According to HISS+SOC, Hg substituting for Zn in Cu2ZnSnS4 (Pmn21) (1 in 4) has a computed largest spacing between adjacent energy levels near the Fermi level of 1.607 eV and a computed E_gap (HOMO-LUMO) of 1.607 eV.

According to r²SCAN, a Mg-on-Zn substitution (Mg_Zn) (site 1 of 2) in Cd₂Hg₃Zn₃S₈ (P4̄, No. 81) (substituted fraction x = 1/6) has a substitutional energy of -1.32 eV.

According to LDA, a (001)-oriented film of La₂Au₄Ag₃ (≈7-Å-thick layer with the outermost Au substituted by Zn, indices in the ordered crystal's lattice basis) has a N(E) within ~0.2 eV of EF of 0.828 states/eV per atom.

According to GGA-PBEsol, a Hf-on-Nb substitution (Hf_Nb) (next to 8 Nb) in Nb₃Ru (Fm3̄m, No. 225) (substituted fraction x = 1/24) has a substitutional energy of 0.48 eV.

According to HSE, the (010) surface of Ba2GeBi2 (C2/m) (6.9 Å film) (remark: doubtful: it includes the strain energy of another functional's geometry) has a surface energy per unit area of 0.48 J/m².

At the PBEsol+DMFT level, Li₃MnPt₄Sn₄ (P4̄3m, No. 215) (remark: not the ground state) shows a maximum long-time d-shell magnetic moment in the paramagnetic phase of 3.835 μ_B and a largest instantaneous d-shell moment m_inst of 3.947 μ_B.

According to HSE, a (100) slab of ZrTa₂C (Cmmm, No. 65) (4.8-Å-thick slab) has a work function Φ of 4.37 eV.

According to LDA, a (112̄0) slab of MgPbSnSe₃ (P3m1, No. 156) (6.2-Å-thick slab) (remark: doubtful: it includes the strain energy of another functional's geometry) has a surface energy per unit area of 0.63 J/m².

At the PET-OMat-S (machine-learned potential) level, a sheet of NiTa2Se6 (C2/m) (1 layer) (remark: doubtful: it includes the strain energy of another functional's geometry) shows a formation energy of -0.67 eV/atom.

At the HSE12s level, Y7LuC3N (R3m) (remark: doubtful: it includes the strain energy of another functional's geometry) shows an alloy formation enthalpy from the R3̄m parent compounds Y₈C₃N and Lu₈C₃N of -1.216 meV/atom.

At the WC level, the (100) surface of PbO2 (Pnma) (12.2 Å film) shows a N(E) within ~0.2 eV of EF of 0.234 states/eV per atom.

At the LDA level, Ca2Cu3Ge (P63/mmc) shows a N(E) within ~0.4 eV of EF of 0.400 states/eV per atom.

According to r²SCAN, an Al-on-Ga substitution (Al_Ga) (site 6 of 8) in ordered GaP₀.₈₇₅As₀.₁₂₅ (P3m1, No. 156) (substituted fraction x = 1/24) has a substitutional energy of -0.42 eV.

At the rev-vdW-DF2 level, Zr₄O₄Te₃S (Cm, No. 8) shows a mean atomic volume of 18.9 Å³ per atom.

At the r²SCAN level, Pb substituting for Sn in In3SnBi (P-1) (1 in 6) shows a substitutional energy of -0.18 eV.

At the GGA-PBEsol level, a (110) slab of CoNi₂B (Cmcm, No. 63) (12.9-Å-thick slab) shows an average nearest-neighbor distance ⟨dNN⟩ of 1.990 Å, a separation of the film's two opposite outermost atomic planes of 12.02 Å and a minimum nearest-neighbour distance of 1.896 Å.

According to r²SCAN, a two-dimensional structure of MoSeTe (Pnnm, No. 58) (1 layer thick) (remark: doubtful: it includes the strain energy of another functional's geometry) has a formation energy of -0.49 eV/atom.

According to HSE, Mg₂MnCl₆ (C2/m, No. 12) has a computed Eg of 4.87 eV.

At the SOGGA11 level, a W-on-Fe substitution (W_Fe) (4-fold site) in Fe₃O₄ (Fd3̄m, No. 227) (substituted fraction x = 1/12) shows a N(E) within ~0.4 eV of EF of 0.763 states/eV per atom, a spin polarization ratio near the Fermi energy of -42.76 %, a total magnetic moment per cell of 47.5 μ_B and a maximum local spin moment of 3.838 μ_B.

According to SevenNet-l3i5 (machine-learned potential), Na substituting for Cr in Cr3Si (Pm-3n) (1 in 24) has a substitutional energy of 3.66 eV.

At the GGA-PBEsol level, Sc2InAlN4 (P4/mmm) shows a K0 of 201 GPa.

According to GGA-PBEsol, Ba2MnS3 (Pnma) (remark: not the ground state) has a maximum local spin moment of 4.020 μ_B. In experiments on it, the ordered moment is 3.38 μB (orthorhombic Pnma, single crystal, for Mn, 4 K, single-crystal neutron diffraction).

According to r2SCAN+rVV10, MgV₂O₄ (I4₁/amd, No. 141) (remark: doubtful: the run may have ended in a false, metastable or unconverged electronic or spin state) has a N(E) within ~0.4 eV of EF of 0.451 states/eV per atom and a maximum local spin moment of 1.556 μ_B. As measured, it has an ordered moment of 0.7 μB (for V, neutron diffraction).

According to GGA-PBEsol, a (010) slab of La₃Ni₃Ge₂ (Cmcm, No. 63) (10.3-Å-thick slab) has a work function Φ of 2.44 eV.

At the GGA-PBEsol level, a (111) slab of Co₃Ni (Pm3̄m, No. 221) (4.0-Å-thick slab) shows a surface energy per unit area of 2.43 J/m².

According to r²SCAN, a (112̄0) slab of PtPdNi₂ (R3m, No. 160) (8.0-Å-thick slab) has a spin polarization ratio near the Fermi energy of -65.16 % and a maximum local spin moment of 1.191 μ_B.

At the HSE level, MnFe₃CoPd₂Ni (C2/m, No. 12) shows a net magnetic moment μ of 2.10 μB/atom.

At the PBEsol+DMFT level, Nb2Cr3Si (R-3m) shows a maximum long-time d-shell magnetic moment in the paramagnetic phase of 0.117 μ_B and a largest instantaneous d-shell moment m_inst of 1.944 μ_B.

According to r²SCAN, a (100) slab of ordered Mg₀.₂₅Zn₀.₇₅O (Cmcm, No. 63) (7.8-Å-thick slab) has an average nearest-neighbor distance ⟨dNN⟩ of 1.881 Å, a separation of the film's two opposite outermost atomic planes of 6.861 Å and a minimum nearest-neighbour distance of 1.841 Å.

At the r²SCAN level, a neutral vacancy on the La sublattice (V_La) (next to 3 S and 3 Se) in La₈GeSe₄S₃ (R3̄m, No. 166) (supercell of 32 atoms) shows a N(E) within ~0.4 eV of EF of 0.462 states/eV per atom.

According to r²SCAN, a neutral vacancy on the O sublattice (V_O) (next to 3 In and 2 Sc) in ScIn₂GaO₆ (Cm, No. 8) (supercell of 30 atoms) has an average outward relaxation of the first-neighbor shell around the defect of -0.045 Å and a largest displacement of a host atom of 0.308 Å.

According to r2SCAN+SOC, a (101̄0) slab of Mg₃Ru₂PtSn₃ (P6̄2m, No. 189) (12.9-Å-thick slab) (remark: doubtful: it includes the strain energy of another functional's geometry) has a surface energy per unit area of 1.16 J/m².